Computed values

Experiment gives AgReO4 (I41/a) a density of 7.05 g/cm³ (298 K).
Task: estimate the DFT (r2SCAN) result for AgReO₄ (space group I4₁/amd).
Answer: ρ 6.26 g/cm3, energy above the lowest-energy combination of other phases 44 meV atom⁻¹ and cohesive energy 5.00 eV per atom

Experimentally, MnI2 (P-3m1) has a formation enthalpy of -242.7 kJ/mol, or -0.8385 eV/atom (298 K).
Q: What does r2SCAN+U give for MnI₂ (space group Pnnm)?
A: The formation enthalpy is -0.80 eV per atom.

Task: estimate the DFT (r2SCAN) result for Ti₉N (space group P-3m1).
Answer: formation enthalpy -0.41 eV per atom

Task: estimate the DFT (r2SCAN) result for RaZn₂P₂ (space group Pnma).
Answer: formation enthalpy -0.77 eV per atom

Q: What does r2SCAN+rVV10 give for TbAgAs2 (space group P4/nmm) (remark: 4f levels left out)?
A: The calculated band gap is 0.00 eV.

Task: estimate the r2SCAN+rVV10 result for Ta₂I₇Br (space group Cm).
Answer: energy above the lowest-energy combination of other phases 26 meV atom⁻¹

Q: What does DFT (r2SCAN) give for Ir₂HfAl (space group I4/mmm)?
A: The formation enthalpy is -1.07 eV per atom.

Q: What does r2SCANh give for Li₃B₁₃N₁₄ (space group P1)?
A: The formation enthalpy is -1.27 eV per atom.

Q: What does r2SCAN+rVV10 give for NaCdAs (space group P6₃/mmc)?
A: The ρ is 4.97 g/cm3, the energy above the lowest-energy combination of other phases is 76 meV atom⁻¹ and the cohesive energy is 2.26 eV per atom.

Task: estimate the DFT (r2SCAN) result for Yb₃Ga₄Al₅ (space group P4/mmm).
Answer: compression modulus 72 GPa

When CaSiN2 (Pbca) is measured, the volume is 12.11 Å³/atom (150 K, diffraction).
Task: estimate the r2SCANh result for CaSiN₂ (space group I-42d).
Answer: mean atomic volume 11.9 Å³ per atom

Q: What does DFT (r2SCAN) give for Mn₅S₆ (space group C2/m)?
A: The ρ is 3.89 g/cm3, the energy above the lowest-energy combination of other phases is 88 meV atom⁻¹, the cohesive energy is 4.02 eV per atom and the density of states at the Fermi level is 0.22 per eV per atom.

Task: estimate the r2SCAN+rVV10 result for Cs₂PdSe₄ (space group Ibam).
Answer: total magnetic moment per atom 0.00 μ_B/atom

Q: What does an independent-particle absorption spectrum (r2SCAN+rVV10, shifted to HSE06's gap) give for KScSe₂ (space group R-3m) (gap: HSE06, wavelength: 589, thickness: 500)?
A: The calculated optical absorption edge minus bandgap is 0.82 eV, the polarization-dependent absorption edge shift is 0.33 eV, the α(589 nm) is 0.00 per μm, the theoretical maximum solar cell efficiency for a film 500 nm thick is 2.4 %, the RI at 589 nm is 2.57 and the 589 nm birefringence is 0.264.

Q: What does r2SCAN+U give for Li3CoO2(O2)2 (space group R-3m) (remark: the magnetic order is undecided)?
A: The total magnetic moment per atom is 0.00 μ_B/atom.

Task: estimate the r2SCANh result for KNa(NO₃)₂ (space group R3m).
Answer: mean atomic volume 13.7 Å³ per atom